compound  symmetry  case  functional  remark  volume [Å³/atom]  measured
rhombohedral CdSiN2  R3m, no. 160  (0001) plane strained biaxially by -1%  r2SCAN meta-GGA  -  12.0  -
tetragonal Ga2AlP3  I-4m2, no. 119  (001) plane strained biaxially by -1.5%  MACE-MPA-0 (machine-learned potential)  -  20.5  -
rhombohedral Li2HfWO6  R3, no. 146  -  SevenNet-0 (machine-learned potential)  -  11.1  -
GeSi5N8  Pm  +3% uniaxial strain along [010]  DFT (PBE)  -  11.1  -
cubic ordered Sn0.75Ge0.25Te  Pm-3m, no. 221  -  DFT (PBE)  -  31.6  -
tetragonal CdSn3O4  P4mm, no. 99  -  rev-vdW-DF2  -  18.0  -
monoclinic ordered Sn0.625Ge0.375  Cm, no. 8  under uniaxial strain of +2% in the [010] direction  PET-OMat-S (machine-learned potential)  -  32.0  -
sulvanite-type Cu3NbS4  -  under uniaxial strain of -1% in the [001] direction  MACE-MPA-0 (machine-learned potential)  -  21.2  unstrained Cu3NbS4 (P-43m): volume 20.80 Å³/atom (294 K, diffraction)
cubic SrRuO3  -  -  DFT (PBE)  not the ground state  12.6  SrRuO3 (Pnma): volume 12.08 Å³/atom (diffraction)
hexagonal B4N3As  P-6m2, no. 187  -  GFN1-xTB (tight binding)  doubtful: it relaxed to a cell whose proportions differ from the given one's by over 8%  10.5  -
monoclinic Mg2CuGeO4  Cm, no. 8  under uniaxial strain of +1.5% in the [001] direction  optB88-vdW  -  10.7  -
Bi2TaNbO8  Pm  -  DFT (PBEsol)  -  13.9  -